DFT results

| Compound | Symmetry | Functional | Remark | Result | observed |
|---|---|---|---|---|---|
| monoclinic thallium mercury sulfide Tl2Hg3S4 | C2/c | HSE06 hybrid DFT | - | volume per atom 28.7 Å3/atom | volume 25.07 Å³/atom (293 K, diffraction) |
| tetragonal yttrium tetraboride (YB4) | P4/mbm | vdW-DF2 | - | volume per atom 10.4 Å3/atom | volume 10.16 Å³/atom (diffraction) |
| farringtonite trimagnesium phosphate | P21/c | optB88-vdW | - | volume per atom 12.3 Å3/atom | volume 12.24 Å³/atom (296 K, diffraction) |
| monoclinic In2Li2GeSe6 | Cc | vdW-DF2 | - | volume per atom 29.0 Å3/atom | volume 25.68 Å³/atom (296 K, diffraction) |
| thenardite-type cadmium orthosilicate | - | PBE0 | - | unit-cell parameter a 6.045 Å; lattice constant b 9.873 Å; unit-cell edge length c 11.808 Å | a = 6.011 Å (single crystal, single-crystal X-ray diffraction, on the paper's own axes) |
| wurtzite cadmium sulphide | P63mc | r2SCAN meta-GGA | of the electrons alone, at long wavelengths | optical index n 2.32; birefringence Δn 0.0149 | refractive index 2.5 (visible spectrum), size of the birefringence 0.017 (single crystal, at 1400 nm) |
| altaite (lead telluride) | - | PBE+D3 | - | formation enthalpy -0.38 eV/atom | formation enthalpy -68 kJ/mol, or -0.352 eV/atom (cubic) |
| B2 CoHf | - | r2SCAN0 | - | formation enthalpy -0.57 eV/atom | formation enthalpy -85.7 kJ/mol (by direct synthesis calorimetry) |
| L21 AlTiCo2 | - | PBE+D3 | - | volume per atom 12.0 Å3/atom | - |
| YVO4 | I41/amd | revPBE | of the electrons alone, at long wavelengths | optical index n 2.04; birefringence Δn 0.213 | refractive index 2.1 (tetragonal, single crystal, average index), size of the birefringence 0.2225 (single crystal, at 633 nm, 298 K) |
| chalcopyrite zinc tin arsenide | - | HSE06 hybrid DFT | - | calculated energy band gap 0.67 eV | band gap 0.7 eV |
| FeB-type YNi | Pnma | r2SCANh | - | volume per atom 19.9 Å3/atom | volume 20.34 Å³/atom (diffraction) |